Simulation summary

NiBi2 [C2/m] (-1.6% biaxial strain in the (001) plane) was studied in DFT (PBE), where its cell length a equals 12.86 angstrom, its b equals 4.039 angstrom, its unit cell dimension c equals 5.630 angstrom, its theoretical density equals 11.01 g cm⁻³, its mean nearest-neighbor separation equals 2.694 angstrom and its smallest first-neighbour distance of nickel equals 2.613 angstrom.
InLiO₂ [I4₁/amd, #141] (-1% uniaxial strain along [001]) was studied in DFT (PBEsol), where its cell length a equals 4.343 angstrom, its unit cell dimension c equals 9.192 angstrom, its theoretical density equals 5.890 g cm⁻³, its mean nearest-neighbor separation equals 2.172 angstrom, its smallest first-neighbour distance of oxygen equals 2.170 angstrom and its maximum distance from O to its first-shell neighbors equals 2.175 angstrom. Measurements on unstrained InLiO2 (tetragonal, α-LiFeO2 type, I41/amd) find a = 4.316, c = 9.347 Å (X-ray diffraction).
GaAuSSe [Cm, #8] (+0.5% biaxial strain in the (001) plane) was studied in r²SCAN+D3(BJ), where its cell length a equals 10.22 angstrom, its b equals 4.365 angstrom, its unit cell dimension c equals 4.027 angstrom, its theoretical density equals 7.013 g cm⁻³, its mean nearest-neighbor separation equals 2.388 angstrom and its smallest first-neighbour distance of gallium equals 2.332 angstrom.
Within DFT (PBEsol), ZnGeCSe [I2₁2₁2₁, #24] (+4.5% biaxial strain in the (100) plane) is found to have a cell length a of 4.657 angstrom, a b of 5.332 angstrom, a unit cell dimension c of 11.08 angstrom, a theoretical density of 5.529 g cm⁻³, a mean nearest-neighbor separation of 2.127 angstrom and a smallest first-neighbour distance of germanium of 1.978 angstrom.
Within DFT (PBE), Al₂Nb₃Hf₃C₄ [P3̄m1, #164] (-1.5% uniaxial strain along [0001]) is found to have a cell length a of 3.225 angstrom, a unit cell dimension c of 19.09 angstrom, a theoretical density of 8.849 g cm⁻³, a mean nearest-neighbor separation of 2.330 angstrom, a smallest first-neighbour distance of niobium of 2.183 angstrom and a maximum distance from Nb to its first-shell neighbors of 2.272 angstrom.
Ta₂Gd₂EuO₉ [I4/mmm, #139] was studied in PBE+U, where its cell length a equals 3.944 angstrom and its unit cell dimension c equals 25.13 angstrom.
CoIrRu [Imm2, #44] (-2.4% uniaxial strain along [001]) was studied in DFT (PBE), where its cell length a equals 2.679 angstrom, its b equals 3.736 angstrom, its unit cell dimension c equals 7.704 angstrom, its theoretical density equals 15.17 g cm⁻³, its mean nearest-neighbor separation equals 2.560 angstrom and its smallest first-neighbour distance of cobalt equals 2.569 angstrom.
Within DFT (PBEsol), an atomically thin sheet of SbVSe₄ is found to have a cell length a of 3.524 angstrom, a b of 6.636 angstrom, a mean nearest-neighbor separation of 2.516 angstrom, a distance between the outermost atomic planes of 3.084 angstrom, a smallest first-neighbour distance of antimony of 2.722 angstrom and a maximum distance from Sb to its first-shell neighbors of 2.734 angstrom.
Within DFT (r2SCAN), gaspéite (NiCO₃) (-1% uniaxial strain along [11-20]) is found to have a cell length a of 4.595 angstrom, a unit cell dimension c of 14.67 angstrom, a theoretical density of 4.437 g cm⁻³, a mean nearest-neighbor separation of 1.442 angstrom, a smallest first-neighbour distance of oxygen of 1.289 angstrom and a maximum distance from O to its first-shell neighbors of 1.289 angstrom. In experiments on unstrained NiCO3 (calcite type, R-3c), a = 4.598, c = 14.723 Å (299 K, X-ray diffraction). In experiments on unstrained NiCO3 (gaspeite, R-3c), the density is 4.388 g/cm³.
Pt₂Cu₃La [P6/mmm, #191] (+1.6% uniaxial strain along [1-100]) was studied in DFT (r2SCAN), where its cell length a equals 5.299 angstrom, its unit cell dimension c equals 4.230 angstrom, its theoretical density equals 11.76 g cm⁻³, its mean nearest-neighbor separation equals 2.673 angstrom, its smallest first-neighbour distance of platinum equals 2.601 angstrom and its maximum distance from Pt to its first-shell neighbors equals 2.613 angstrom.
Ta₅W₃ [P2/m, #10] was studied in DFT (r2SCAN), where its cell length a equals 5.412 angstrom, its b equals 4.576 angstrom, its unit cell dimension c equals 5.639 angstrom, its theoretical density equals 17.58 g cm⁻³, its mean nearest-neighbor separation equals 2.759 angstrom and its conventional unit cell angle β equals 100.0 degrees.
Sc4TiN4P [Cm] (-3% biaxial strain in the (100) plane) was studied in DFT (PBEsol), where its cell length a equals 10.83 angstrom, its b equals 3.088 angstrom, its unit cell dimension c equals 7.886 angstrom, its theoretical density equals 4.518 g cm⁻³, its mean nearest-neighbor separation equals 2.159 angstrom and its smallest first-neighbour distance of scandium equals 2.109 angstrom.
MoW₂Si₆ [C2/m, #12] (-4.5% biaxial strain in the (001) plane) was studied in DFT (PBE), where its cell length a equals 8.123 angstrom, its b equals 3.080 angstrom, its unit cell dimension c equals 9.833 angstrom, its theoretical density equals 9.144 g cm⁻³, its mean nearest-neighbor separation equals 2.525 angstrom and its smallest first-neighbour distance of molybdenum equals 2.535 angstrom.
Al₂CoTa [Fmmm, #69] (-0.8% uniaxial strain along [010]) was studied in DFT (PBEsol), where its cell length a equals 5.344 angstrom, its b equals 5.325 angstrom, its unit cell dimension c equals 8.040 angstrom, its theoretical density equals 8.531 g cm⁻³, its mean nearest-neighbor separation equals 2.663 angstrom and its smallest first-neighbour distance of aluminum equals 2.663 angstrom.
Co₂GdSi₂ [I4/mmm, #139] (+2.4% uniaxial strain along [001]) was studied in DFT (PBE), where its cell length a equals 3.870 angstrom, its unit cell dimension c equals 10.04 angstrom, its theoretical density equals 7.314 g cm⁻³, its mean nearest-neighbor separation equals 2.430 angstrom, its smallest first-neighbour distance of gadolinium equals 3.032 angstrom and its maximum distance from Gd to its first-shell neighbors equals 3.170 angstrom. Measurements on unstrained Co2GdSi2 (tetragonal ThCr2Si2 type, I4/mmm) find a = 3.911, c = 9.803 Å (powder X-ray diffraction).
FeNiO2 [C2/m] (+0.5% uniaxial strain along [010]) was studied in DFT (PBEsol), where its cell length a equals 5.340 angstrom, its b equals 2.855 angstrom, its unit cell dimension c equals 4.984 angstrom, its theoretical density equals 6.692 g cm⁻³, its mean nearest-neighbor separation equals 2.058 angstrom and its smallest first-neighbour distance of oxygen equals 2.050 angstrom.
Within DFT (PBEsol), PtNi₂Fe₅ [Pm, #6] (at 6 GPa) is found to have a cell length a of 4.416 angstrom, a b of 4.135 angstrom, a unit cell dimension c of 4.957 angstrom, a theoretical density of 10.86 g cm⁻³, a mean nearest-neighbor separation of 2.416 angstrom and an average Fe-site bond length (12 nearest neighbors) of 2.522 angstrom.
HfGeO₄ [P4̄m2, #115] (at 5 GPa) was studied in DFT (PBEsol), where its cell length a equals 3.398 angstrom, its unit cell dimension c equals 5.250 angstrom, its theoretical density equals 8.631 g cm⁻³, its mean nearest-neighbor separation equals 1.935 angstrom and its average Ge-site bond length (4 nearest neighbors) equals 1.907 angstrom.
Co4B3 [C2/c] (at 2.5 GPa) was studied in DFT (PBEsol), where its cell length a equals 6.227 angstrom, its b equals 4.833 angstrom, its unit cell dimension c equals 7.540 angstrom, its theoretical density equals 7.989 g cm⁻³, its mean nearest-neighbor separation equals 1.940 angstrom and its smallest first-neighbour distance of cobalt equals 1.972 angstrom.
Within DFT (PBE), MgSiN2 [R3m] (-1.5% biaxial strain in the (0001) plane) is found to have a cell length a of 3.052 angstrom, a unit cell dimension c of 16.06 angstrom, a theoretical density of 3.092 g cm⁻³, a mean nearest-neighbor separation of 1.783 angstrom, a smallest first-neighbour distance of silicon of 1.641 angstrom and a maximum distance from Si to its first-shell neighbors of 1.641 angstrom. Experiment gives unstrained MgSiN2 (Pna21) a density of 3140 kg/m³, or 3.14 g/cm³ (ceramic, 300 K).
Sn₂VS₆ [P3̄m1, #164] (-2% uniaxial strain along [11-20]) was studied in PBE+D3(BJ), where its cell length a equals 3.541 angstrom, its unit cell dimension c equals 17.11 angstrom, its theoretical density equals 4.348 g cm⁻³, its mean nearest-neighbor separation equals 2.495 angstrom, its smallest first-neighbour distance of sulfur equals 2.410 angstrom and its maximum distance from S to its first-shell neighbors equals 2.556 angstrom.
Within PBE+U, Cu2NiAs2O7 [C2/c] is found to have a cell length a of 16.42 angstrom, a b of 4.953 angstrom, a unit cell dimension c of 9.150 angstrom and a conventional unit cell angle β of 111.9 degrees.
Within DFT (PBE), an atomically thin sheet of HgSnTeSe is found to have a cell length a of 5.908 angstrom, a b of 5.989 angstrom, a mean nearest-neighbor separation of 2.905 angstrom, a distance between the outermost atomic planes of 3.723 angstrom, a smallest first-neighbour distance of selenium of 2.708 angstrom and a maximum distance from Se to its first-shell neighbors of 3.010 angstrom.
W3MoSi8 [C2/m] (at 8 GPa) was studied in DFT (PBEsol), where its cell length a equals 12.27 angstrom, its b equals 3.165 angstrom, its unit cell dimension c equals 8.376 angstrom, its theoretical density equals 9.311 g cm⁻³, its mean nearest-neighbor separation equals 2.574 angstrom and its smallest first-neighbour distance of tungsten equals 2.582 angstrom.
AlV₂Ti₂N₃ [P6₃mc, #186] was studied in DFT (PBE), where its cell length a equals 2.960 angstrom, its unit cell dimension c equals 22.95 angstrom, its theoretical density equals 5.086 g cm⁻³, its mean nearest-neighbor separation equals 2.135 angstrom, its smallest first-neighbour distance of titanium equals 2.023 angstrom and its maximum distance from Ti to its first-shell neighbors equals 2.131 angstrom.
CrTiCN [Pmmm] (+2.4% biaxial strain in the (001) plane) was studied in DFT (PBE), where its cell length a equals 3.047 angstrom, its b equals 3.105 angstrom, its unit cell dimension c equals 4.139 angstrom, its theoretical density equals 5.337 g cm⁻³, its mean nearest-neighbor separation equals 2.070 angstrom and its smallest first-neighbour distance of carbon equals 2.070 angstrom.
ZrSi₂O₆ [C222, #21] (-1% uniaxial strain along [010]) was studied in DFT (PBEsol), where its cell length a equals 5.194 angstrom, its b equals 9.820 angstrom, its unit cell dimension c equals 6.046 angstrom, its theoretical density equals 2.621 g cm⁻³, its mean nearest-neighbor separation equals 1.659 angstrom and its smallest first-neighbour distance of zirconium equals 1.946 angstrom.
ordered In₀.₅Ga₀.₅As₀.₅Sb₀.₅ [P3m1, #156] was studied in DFT (PBEsol), where its cell length a equals 4.301 angstrom, its unit cell dimension c equals 7.091 angstrom, its theoretical density equals 5.574 g cm⁻³ and its mean nearest-neighbor separation equals 2.553 angstrom.
Within DFT (PBE), ordered CuS₀.₅Se₀.₅ [P3m1, #156] (at 10 GPa) is found to have a cell length a of 3.759 angstrom, a unit cell dimension c of 16.49 angstrom, a theoretical density of 5.879 g cm⁻³ and a mean nearest-neighbor separation of 2.234 angstrom.
An atomically thin sheet of TiPbCl₃I₃ was studied in DFT (PBEsol), where its cell length a equals 7.259 angstrom, its mean nearest-neighbor separation equals 2.575 angstrom, its distance between the outermost atomic planes equals 2.988 angstrom, its smallest first-neighbour distance of chlorine equals 2.271 angstrom and its maximum distance from Cl to its first-shell neighbors equals 2.271 angstrom.
Cr3Ni9Ga4 [Pm-3m] was studied in DFT (PBE), where its cell length a equals 5.774 angstrom.
Within DFT (LDA), ZnCd₆S₇ [I4̄m2, #119] (-2% biaxial strain in the (110) plane) is found to have a cell length a of 4.042 angstrom, a unit cell dimension c of 39.36 angstrom, a theoretical density of 4.985 g cm⁻³, a mean nearest-neighbor separation of 2.452 angstrom, a smallest first-neighbour distance of cadmium of 2.485 angstrom and a maximum distance from Cd to its first-shell neighbors of 2.488 angstrom.